Within PBEsol+DMFT at 600 K, paramagnetic, NaCo4O8 (space group #87) (double counting: following, kelvin: 600) is found to have an energy gap from paramagnetic DMFT of 0.0 eV, a DFT+DMFT mass enhancement factor of 1.9, a γ_DMFT per f.u. of 99.7 mJ/(mol K²), a maximum single-axis long-lived local moment of the paramagnetic phase from DMFT of 0.5 μB and a highest DMFT-calculated instantaneous local moment along the quantization axis of 1.46 μB. Mn2PI (space group P-3m1) was studied in r2SCAN+rVV10, where its magnetic moment per atom equals 0.00 μB per atom. Sr3S2I2 (space group R-3m) was studied in DFT-HSE06, where its calculated band gap Eg equals 3.56 eV. Ti2Pd2In (space group #127) was studied in DFT-r2SCAN, where its magnetic moment per atom equals 0.00 μB per atom. Within DFT-HSE06, Cs2ThI3Cl3 (space group #1) is found to have a calculated band gap Eg of 4.42 eV. Within DFT-HSE06, K2YGaTe4 (space group #2) is found to have a calculated minimum direct band gap of 1.89 eV. BaCrCl4 (space group #140) (double counting: following, kelvin: 600) was studied in PBEsol+DMFT at 600 K, paramagnetic, where its PM-phase electronic gap within DMFT equals 2.5 eV, its maximum single-axis long-lived local moment of the paramagnetic phase from DMFT equals 4.0 μB and its highest DMFT-calculated instantaneous local moment along the quantization axis equals 4.03 μB. Within DFT-PBE, LiNd2WO6 (space group P21/c) is found to have an average volume per atom of 12.6 Å^3/atom. Within DFT-r2SCAN, LiBeP (space group #216) is found to have a formation energy per atom of -0.58 eV atom⁻¹. Within evGW0, K2P3 (space group #70) is found to have a calculated band gap Eg of 2.51 eV. Ba3In2S5Cl2 (space group Amm2) was studied in r2SCAN+rVV10, where its formation energy per atom equals -1.92 eV atom⁻¹. Within r2SCANh, lutetium oxyiodide (space group #166) is found to have a calculated band gap Eg of 3.04 eV. Li2EuCu2 (space group #139) was studied in DFT-r2SCAN, where its highest magnetic moment on any atom equals 6.82 μB, its volume magnetization μ0M equals 0.87 T, its modulus of the electron spin polarization P(EF) equals 31 % and its energetic preference for ferromagnetism over the lowest-lying alternative ordering equals 3 meV per magnetic atom. TlNbF6 (space group Fm-3m) was studied in r2SCAN+U, where its mass density equals 3.26 g/cm3. Within DFT-HSE06, TlPrHgTe3 (space group #62) (remark: 4f levels left out) is found to have a calculated band gap Eg of 1.65 eV. lithium manganese oxide (space group #164) was studied in r2SCAN+U, where its calculated minimum direct band gap equals 0.90 eV. In the lab, LiMn2O4 (Fd-3m) shows a band gap of 1.2 eV. Tl2CuPdCl6 (space group P21/m) was studied in r2SCAN+rVV10, where its formation energy per atom equals -0.93 eV atom⁻¹. Within DFT-PBE, Zr3Si2 (space group #127) is found to have a compression modulus of 134 GPa. Ti2Cd5Al2B2 (space group #187) was studied in DFT-r2SCAN, where its formation energy per atom equals -0.35 eV atom⁻¹. Within DFT-r2SCAN, lutetium chloride (space group #12) is found to have a magnetic moment per atom of 0.00 μB per atom. VCoB2 (space group #38) (NSP calculation) was studied in DFT-r2SCAN, where its mass density equals 6.50 g/cm3, its cohesion energy equals 5.91 eV atom⁻¹ and its D(EF) equals 0.736 per eV per atom. Cs2CaTa2O7 (space group #139) was studied in DFT-HSE06, where its calculated minimum direct band gap equals 4.24 eV. NaNb3O6 (space group #182) was studied in DFT-r2SCAN, where its average volume per atom equals 13.6 Å^3/atom. BaMg4SnSb2 (space group R-3m) was studied in DFT-HSE06, where its calculated band gap Eg equals 0.69 eV.